Calculated properties

[vdW-DF-cx] rhombohedral Ba2Zr2Ge3O12 (R-3, No. 148): calculated electronic band gap = 3.3 eV
[r²SCAN+SOC] Mg6CuSb (Amm2): calculated electronic band gap = 0.0 eV
[HSE06@PBE] hexagonal ordered Na0.5Li0.5O (P6_3/mmc, No. 194): calculated electronic band gap = 4.4 eV
[HSE06] ZrNbO4 (C2/m): calculated electronic band gap = 0.0 eV
[PBEsol] tetragonal CrNbO4 (chromium niobate) (I-4m2, No. 119): calculated electronic band gap = 0.0 eV [observed: CrNbO4 (alloy, P42/mnm): band gap = 2.39 eV (UV-vis diffuse reflectance)]
[optB88-vdW] PtRhCu2 (R3m): calculated electronic band gap = 0.0 eV
[AM05] Ag3As (P63/mmc): calculated electronic band gap = 0.0 eV
[HSE06@PBE] cubic perovskite cesium lead fluoride, biaxially strained by -1.5% in the (001) plane: calculated electronic band gap = 3.8 eV
[vdW-DF2] monoclinic ScGaAlN3 (Cc, No. 9): calculated electronic band gap = 3.3 eV
[PBE0@PBE] rock salt silver chloride (Fm-3m, No. 225), +3% [001] uniaxial strain: calculated electronic band gap = 3.0 eV [observed: unstrained AgCl (Fm-3m): band gap = 3.2 eV (indirect)]
[GW (G₀W₀@PBEsol)] monoclinic ordered Hf0.25Ti0.75O2 (P2/m, No. 10): calculated electronic band gap = 3.5 eV
[revPBE] trigonal Au3Bi3In2Sn (P3m1, No. 156): calculated electronic band gap = 0.0 eV
[PBEsol] cubic Ru7Ni (Im-3m, No. 229): calculated electronic band gap = 0.0 eV
[PBEsol] tetragonal ZrSiGe2 (P-4m2, No. 115): calculated electronic band gap = 0.0 eV
[revTPSS] monoclinic ordered Sn0.75Ge0.25O (Cm, No. 8): calculated electronic band gap = 0.5 eV
[PBEsol] monoclinic Ca2TeSeO6 (Pm, No. 6): calculated electronic band gap = 1.9 eV
[RPBE] monoclinic Sn3GeSi8 (Cm, No. 8), ε = +2% along [010], all other strain components zero: calculated electronic band gap = 0.0 eV
[r2SCAN] trigonal Fe3CoPtNi (P3m1, No. 156), biaxially strained by -0.75% in the (0001) plane: calculated electronic band gap = 0.0 eV
[HSE06] hexagonal MoSSe (P-6m2, No. 187), biaxially strained by -0.8% in the (0001) plane: calculated electronic band gap = 1.2 eV [observed: MoSSe (P3m1): band gap = 1.96 eV (film, 1 layer, 13 K, scanning tunnelling spectroscopy)]
[HSE06@PBE] orthorhombic ordered LiTa0.5Nb0.5O3 (Amm2, No. 38), biaxially strained by +1.5% in the (100) plane: calculated electronic band gap = 5.4 eV
[HSE06@PBE] tetragonal C5HfN8 (I-4, No. 82): calculated electronic band gap = 2.2 eV
[LDA] BaMnSbBi (I4/mmm): calculated electronic band gap = 0.0 eV
[rev-vdW-DF2] tetragonal MgCu3O4 (I4mm, No. 107): calculated electronic band gap = 0.0 eV
[HSE06@PBE] orthorhombic SiCO4 (Cmmm, No. 65), under 2 GPa pressure: calculated electronic band gap = 4.3 eV
[MS2] rhombohedral KRbSn2O3 (R-3m, No. 166): calculated electronic band gap = 1.1 eV
[PBE+D3(BJ)] tetragonal K2NaCl3 (I4/mmm, No. 139), biaxially strained by -3% in the (001) plane: calculated electronic band gap = 5.2 eV
[PBE] cubic CdO (cadmium oxide) (Fm-3m, No. 225), under 4 GPa pressure: calculated electronic band gap = 0.0 eV [observed: CdO (Fm-3m) at ambient pressure: optical gap = 2.1 eV (mostly optical data, may exceed electronic gap)]
[GW (G₀W₀@PBE)] rock salt lithium bromide: calculated electronic band gap = 7.4 eV [observed: band gap = 7.6 eV (NaCl structure)]
[GW (G₀W₀@PBE)] rhombohedral ordered CdS0.5Se0.5 (R3m, No. 160): calculated electronic band gap = 1.4 eV
[LAK] tetragonal ordered Ta2.5Nb0.5Sb (P-4m2, No. 115), biaxially strained by +1% in the (001) plane: calculated electronic band gap = 0.0 eV
[LDA] Nb2AsP (P1): calculated electronic band gap = 0.0 eV
[r2SCAN] monoclinic ordered In0.5Ga0.5AlO3 (Cm, No. 8), -3% [100] uniaxial strain: calculated electronic band gap = 3.3 eV